First-principles data

compound & symmetry & case & functional & remark & result & experimental value \\
\hline
Ga$_{2}$SeTe$_{2}$ & No. 9 & biaxially strained by -1% in the (010) plane & r²SCAN & - & unit-cell edge length a 12.33 Å; b-axis length 7.143 Å; unit-cell parameter c 7.892 Å; density 5.264 g/cc; ⟨d$_{NN}$⟩ 2.470 Å; shortest Ga–neighbor distance in the first coordination shell 2.353 Å & - \\
Hg2Mg4SeTe5 & P3m1 & +0.8% uniaxial strain along [11-20] & r²SCAN & - & unit-cell edge length a 4.552 Å; unit-cell parameter c 22.18 Å; density 5.039 g/cc; ⟨d$_{NN}$⟩ 2.756 Å; shortest Te–neighbor distance in the first coordination shell 2.785 Å; longest Te–neighbour distance in the first coordination sphere 2.845 Å & - \\
SrCaZrPbO₆ & R3 & -0.8% axial strain in the [11̄00] direction & r²SCAN & - & unit-cell edge length a 5.781 Å; unit-cell parameter c 14.44 Å; density 6.190 g/cc; ⟨d$_{NN}$⟩ 2.160 Å; shortest Ca–neighbor distance in the first coordination shell 2.373 Å; longest Ca–neighbour distance in the first coordination sphere 2.470 Å & - \\
Ga$_{4}$P$_{3}$As & No. 156 & biaxially strained by -0.5% in the (11-20) plane & r²SCAN & - & unit-cell edge length a 3.868 Å; unit-cell parameter c 12.73 Å; density 4.479 g/cc; ⟨d$_{NN}$⟩ 2.367 Å; shortest P–neighbor distance in the first coordination shell 2.357 Å; longest P–neighbour distance in the first coordination sphere 2.371 Å & - \\
AlPt$_{4}$Ti & No. 65 & biaxially strained by +2% in the (001) plane & r²SCAN & - & unit-cell edge length a 4.137 Å; b-axis length 11.41 Å; unit-cell parameter c 3.871 Å; density 15.54 g/cc; ⟨d$_{NN}$⟩ 2.603 Å; shortest Pt–neighbor distance in the first coordination shell 2.581 Å & - \\
InAgSe$_{2}$ & No. 166 & - & r²SCAN & - & unit-cell edge length a 3.963 Å; unit-cell parameter c 19.90 Å; density 7.005 g/cc; ⟨d$_{NN}$⟩ 2.805 Å; shortest Se–neighbor distance in the first coordination shell 2.784 Å; longest Se–neighbour distance in the first coordination sphere 2.869 Å & a = 3.947, c = 19.884 Å (α-NaFeO2 type, 300 K, metastable high-pressure phase at 1 bar); InAgSe2 (chalcopyrite, I-42d): density = 5.8 g/cm³ \\
SO$_{3}$ & No. 62 & - & GGA-PBEsol & doubtful & unit-cell edge length a 4.950 Å; unit-cell parameter c 5.386 Å; mean S-site bond distance (CN = 6) 1.857 Å & - \\
MoO$_{3}$-II & - & uniaxial strain ε = -0.75% along [001] & r²SCAN+rVV10 & - & unit-cell edge length a 3.909 Å; b-axis length 3.680 Å; unit-cell parameter c 7.023 Å; density 4.867 g/cc; ⟨d$_{NN}$⟩ 1.755 Å; shortest O–neighbor distance in the first coordination shell 1.670 Å & MoO3 (P21/m): a = 3.954, b = 3.687, c = 7.095 Å (on the paper's own axes); unstrained MoO3 (rhombic, Pnma): density = 4.7 g/cm³ \\
AuCd-type PtNb & - & - & r²SCAN & - & unit-cell edge length a 4.625 Å; b-axis length 2.789 Å; unit-cell parameter c 5.031 Å; density 14.74 g/cc; ⟨d$_{NN}$⟩ 2.789 Å; average distance between Nb and its 12 nearest neighbours 2.845 Å & - \\
Ga$_{3}$In$_{3}$Sb$_{2}$P$_{4}$ & No. 8 & biaxially strained by +0.8% in the (001) plane & r²SCAN & - & unit-cell edge length a 15.72 Å; b-axis length 4.185 Å; unit-cell parameter c 9.777 Å; density 4.941 g/cc; ⟨d$_{NN}$⟩ 2.480 Å; shortest Sb–neighbor distance in the first coordination shell 2.610 Å & - \\
InNiRhMg & No. 216 & - & r²SCAN & - & unit-cell edge length a 6.219 Å; density 8.306 g/cc; ⟨d$_{NN}$⟩ 2.693 Å & - \\
GaIn$_{5}$AsPSb$_{4}$ & No. 8 & uniaxial strain ε = +0.5% along [100] & r²SCAN & - & unit-cell edge length a 19.46 Å; b-axis length 4.449 Å; unit-cell parameter c 8.924 Å; density 5.462 g/cc; ⟨d$_{NN}$⟩ 2.648 Å; shortest Sb–neighbor distance in the first coordination shell 2.656 Å & - \\
RuGe$_{2}$ & No. 12 & uniaxial strain ε = -1% along [100] & r²SCAN & - & unit-cell edge length a 8.909 Å; b-axis length 3.100 Å; unit-cell parameter c 7.675 Å; density 8.803 g/cc; ⟨d$_{NN}$⟩ 2.481 Å; shortest Ge–neighbor distance in the first coordination shell 2.399 Å & - \\
SnNaH & No. 11 & - & r²SCAN & - & unit-cell edge length a 5.017 Å; b-axis length 4.506 Å; unit-cell parameter c 6.180 Å; density 3.649 g/cc; ⟨d$_{NN}$⟩ 2.036 Å; conventional unit-cell parameter β 111.6 degrees & - \\
Sb$_{2}$SO$_{6}$ & No. 15 & - & r²SCAN & - & unit-cell edge length a 13.25 Å; density 4.809 g/cc; ⟨d$_{NN}$⟩ 1.703 Å; conventional unit-cell parameter β 112.1 degrees; shortest Sb–neighbor distance in the first coordination shell 1.982 Å; longest Sb–neighbour distance in the first coordination sphere 2.154 Å & Sb2SO6 (phase not stated): density = 4.89 g/cm³ (listed as specific gravity) \\
SnGe & No. 166 & biaxially strained by -2% in the (0001) plane & r²SCAN & - & unit-cell edge length a 4.247 Å; unit-cell parameter c 21.74 Å; density 5.613 g/cc; ⟨d$_{NN}$⟩ 2.604 Å; shortest Sn–neighbor distance in the first coordination shell 2.647 Å; longest Sn–neighbour distance in the first coordination sphere 2.736 Å & - \\